LDA (VWN) run on Al6 Sc1 Y2 (space group P6/mmm) finished: computed band gap = 0.00 eV
HSE06 hybrid DFT run on Co1 Ga1 Hf1 Os1 (space group F-43m), constrained to the HfFeCoGa lattice finished: density of states within about 0.2 eV of the Fermi level = 0.096 states/eV per atom, largest spin moment on one atom = 0.683 μB
HSE06 hybrid DFT run on I4 Li1 Na2 Tl1 (space group Cmmm), -1% biaxial strain parallel to (010) finished: computed band gap = 3.49 eV
rev-vdW-DF2+U run on spinel MgV2O4, under uniaxial strain of +1.6% in the [001] direction, other dimensions fixed (remark: not the ground state) finished: density of states within about 0.4 eV of the Fermi level = 0.468 states/eV per atom, spin polarisation near the Fermi level = 100 %, largest spin moment on one atom = 1.899 μB [expt.: MgV2O4 (Fd-3m): ordered moment 0.47 μB (for V, the component along c, at a low temperature, by neutron diffraction, on a single crystal)]
r²SCAN+D3(BJ)-ATM run on Ba3SrAsBiO (space group Imm2) finished: hole mass (harmonic mean over directions) = 0.280 m_e, energy of mixing from Sr4AsBiO and Ba4AsBiO in the I4mm structure = -11.18 meV/atom
vdW-DF3-opt2 run on Co1 Ga1 Os1 Ti1 (space group F-43m) finished: volume = 13.2 Å³ per atom
PET-OMat-S (machine-learned potential) run on Cu1 Fe1 Zn2 (space group P4/mmm) finished: shear modulus (Hill average) = 41.87 GPa, Young's modulus (Hill average) = 111.9 GPa, elastic constant C11 = 211.5 GPa, elastic constant C12 = 32.47 GPa, elastic constant C13 = 101.3 GPa, elastic constant C33 = 135.8 GPa
PBEsol+SOC run on Ba2Cu2CoO2S2 (space group I4/mmm) finished: density of states within about 0.2 eV of the Fermi level = 0.375 states/eV per atom, largest spin moment on one atom = 1.816 μB, largest orbital moment on one atom, in size = 0.082 μB [expt.: ordered moment 4.5 μB (for Co, 5 K, powder neutron diffraction)]
r²SCAN+D3(BJ) run on Ga3 I3 Se1 Te2 Zn3 (space group P31m) finished: volume = 30.1 Å³ per atom
r2SCAN meta-GGA run on Sc4BiSb3S4 (space group I4mm) (remark: without LO-TO splitting) finished: top optical phonon = 298 cm⁻¹
MN15-L run on Ir6 Ta1 Zr1 (space group P4/mmm) finished: density of states within about 0.2 eV of the Fermi level = 0.423 states/eV per atom
HSE12s run on Cl6 Ir1 K2 Li1 (space group I4/m), constrained to the Rb2LiIrCl6 lattice (remark: without LO-TO splitting) finished: top optical phonon = 332 cm⁻¹
SevenNet-l3i5 (machine-learned potential) run on Br1 I1 Li4 O1 (space group I4mm) (remark: doubtful: it relaxed to a cell whose proportions differ from the given one's by over 8%; without LO-TO splitting) finished: top optical phonon = 553 cm⁻¹
HSE06 hybrid DFT run on F1 Li1 S1 Sr1 (space group P4/nmm) finished: volume = 17.6 Å³ per atom
HSE06 hybrid DFT run on PbNb2O6 (space group C2/m), +3% biaxial strain in the (001) plane, other dimensions held finished: mean distance to the nearest neighbour = 1.951 Å, shortest distance from Pb to its first shell of neighbours = 2.580 Å, longest distance from Pb to its first shell of neighbours = 2.608 Å
DFT (PBEsol) run on Be1 Cd1 Mg2 Te4 (space group P-42m) finished: bulk modulus = 42 GPa
DFT-LDA run on Hg2SSe (space group I-42d) finished: energy of formation = -0.25 eV per atom
r2SCAN meta-GGA run on InGa4As2Sb3 (space group R3m), +1.5% uniaxial strain along [0001], other dimensions held finished: density of states within about 0.2 eV of the Fermi level = 0.023 states/eV per atom, energy relative to the unstrained cell = 2.226 meV/atom, uniaxial stress, positive in tension = 1.706 GPa
MACE-MPA-0 (machine-learned potential) run on trirutile ZnTa2O6 finished: lowest optical phonon at the zone centre (negative if imaginary) = 41.14 cm⁻¹
r2SCAN meta-GGA run on Cu1 S3 Sr2 (space group Immm) finished: energy of formation = -1.68 eV per atom
HSE06 hybrid DFT run on O1 S1 Zn2 (space group I-42d), -3.6% biaxial strain in (100), no Poisson relaxation finished: computed band gap = 2.82 eV [expt.: ZnO0.5S0.5 (alloy): band gap 2.6 eV (films by pulsed laser deposition and ALD)]
HSE06 hybrid DFT run on Co3 Ga1 Mg2 (space group R-3m), -2% biaxial strain parallel to (0001) (remark: doubtful) finished: energy relative to the unstrained cell = 9.250 meV/atom, mean in-plane stress, positive in tension = -5.207 GPa
rev-vdW-DF2 run on Ga3 Mg2 Si1 Y6 (space group I4mm), -2.4% biaxial strain parallel to (001) finished: density of states within about 0.4 eV of the Fermi level = 0.686 states/eV per atom
HSE06 hybrid DFT run on B1 Ga2 N2 P1 (space group Imm2) finished: lattice constant a = 3.199 Å, lattice constant b = 9.281 Å, lattice constant c = 4.673 Å, density = 5.010 g/cm³, mean distance to the nearest neighbour = 1.784 Å, mean distance from P to its 2 nearest neighbours = 1.986 Å